Simulation summary

We ran DFT (r2SCAN) on Nb$_{3}$C (space group P6$_{3}$22, no. 182) and found that its net moment is 0.00 μB per atom.
When ScIrSb (space group F-43m, no. 216) is calculated with DFT (r2SCAN), the net moment is 0.00 μB per atom.
In experiments on Ba3CoTa2O9 (P-3m1), the saturation moment per atom is 0.1033 μB (hexagonal (trigonal) triple perovskite, powder, 2.1 K, magnetisation isotherm). We ran r2SCAN+U on Ba$_{3}$CoTa$_{2}$O$_{9}$ (space group P-3m1, no. 164) (remark: the magnetic order is undecided) and found that its net moment is 0.00 μB per atom.
We ran DFT (r2SCAN) on TiSn2 (space group Fddd) and found that its net moment is 0.00 μB per atom.